At the r2SCAN meta-GGA level, C1 Hf2 N3 Ti2 (space group P3m1, no. 156) shows a density of states within about 0.2 eV of the Fermi level of 0.297 states/eV per atom.

At the DFT (PBEsol) level, Cl2 Cs2 Ge1 I2 (space group I4/mmm, no. 139) shows a mean electron effective mass of 0.26 electron masses.

According to MS1, Al3 Fe2 Mn1 (space group Cmmm, no. 65) has a density of states within about 0.4 eV of the Fermi level of 0.484 states/eV per atom and a largest spin moment on one atom of 2.936 μB.

At the rev-vdW-DF2 level, Ge2 Mo1 Si2 Ti1 (space group Amm2, no. 38) shows a formation energy of -0.2 eV per atom.

According to HSE06+D3, F2 Xe1 (space group I4/mmm, no. 139) (external pressure of 2 GPa) has a lowest optical phonon at the zone centre (negative if imaginary) of 138.3 cm⁻¹.

According to r2SCAN meta-GGA, Co1 Ni1 O2 (space group R3̄m, no. 166) (under biaxial strain of +1.2% in the (0001) plane) has a strain normal to the (0001) plane of -0.576 %.

At the DFT (PBEsol) level, Au1 In2 Pd1 (space group P4/mmm, no. 123) (external pressure of 10 GPa) shows a volume of 17 Å³ per atom.

According to MACE-MPA-0 (machine-learned potential), Heusler MnPd₂Sn has a volume of 17 Å³ per atom. Experimentally, it has a volume of 16.25 Å³/atom (diffraction).

According to DFT-LDA, Mg5 Se1 Zn1 (space group P4/mmm, no. 123) has a formation energy of -0.2 eV per atom.

At the r2SCAN meta-GGA level, Ba2 Bi1 Li2 Sb1 (space group P6̄m2, no. 187) shows a formation energy of -1.1 eV per atom.

At the HSE06 hybrid DFT level, Fe1 Nb2 Pt1 Sn2 (space group I4̄2d, no. 122) (+3% biaxial (100) strain at constant perpendicular cell length) shows a calculated smallest direct gap of 1.252 eV, an energy relative to the unstrained cell of 40.00 meV/atom and a mean in-plane stress, positive in tension of 10.70 GPa.

According to HSE06 hybrid DFT, Ca3 O12 Pb2 Sn2 Sr1 (space group P1, no. 1) (remark: doubtful) has a hole mass (harmonic mean over directions) of 1.082 m_e.